Computed values

Task: estimate the revPBE+D3(BJ) result for monoclinic ordered AlP0.4As0.6(010) surface in Cm, monoclinic (film thickness 7.9 Å).
Answer: electron affinity χ 4.2 eV

Task: estimate the DFT-PBE result for trigonal ordered In0.5Ga0.5P(11-20) surface in P3m1, trigonal (film thickness 6.1 Å).
Answer: mean NN distance 2.408 Å, film thickness t from the outermost nuclear positions 4.595 Å and shortest interatomic distance 2.327 Å

Task: estimate the DFT (LDA) result for rhombohedral MnBi2Te4 in R-3m, rhombohedral.
Answer: maximum local spin moment 4.083 μ_B
As measured, it has an ordered moment of 4.04 μB (for Mn, 10 K, neutron powder diffraction).

Q: What does DFT-HSE06 give for tetragonal KCdSb(100) surface in P4/nmm, tetragonal (film thickness 19.2 Å)?
A: The ionization energy is 3.6 eV.

Task: estimate the DFT-PBE result for orthorhombic PtPdGe2(100) surface in Pmn21, orthorhombic (film thickness 3.7 Å).
Answer: surface energy 0.7 J/m2

Q: What does DFT-PBEsol give for the (11-20) surface of Ni2Ge in P63/mmc (7.9 Å film)?
A: The surface energy is 1.5 J/m2.

Task: estimate the PBE+D3(BJ) result for monoclinic MoReSe4 in Cm, monoclinic.
Answer: formation energy per atom -0.4 eV atom⁻¹

Q: What does DFT-PBE give for 1T-PtSe2 in P-3m1, trigonal (remark: doubtful: it includes the strain energy of another functional's geometry)?
A: The formation energy per atom is -0.4 eV atom⁻¹.

Q: What does PBE+D3(BJ) give for an I atom occupying a Te lattice site (3-fold site) in tellurantimony (Sb2Te3) (1/21 substitution)?
A: The calculated HOMO-LUMO energy gap ΔEHL is 0.000 eV.

Q: What does MACE-MPA-0 (machine-learned potential) give for an In atom occupying a Sn lattice site (site 2 of 2) in monoclinic ordered Sn0.2Si0.3Ge0.5 in Cm, monoclinic (1/6 substitution)?
A: The energy of substitution is 0.2 eV.

Task: estimate the WC result for the (311) surface of fluorite-type LaH2 in Fm-3m (10.1 Å film).
Answer: surface energy 1.4 J/m2

Task: estimate the DFT-PBE result for tetragonal ordered Sc0.75Ga0.25N(100) surface in I4/mmm, tetragonal (film thickness 11.2 Å).
Answer: surface energy 1.0 J/m2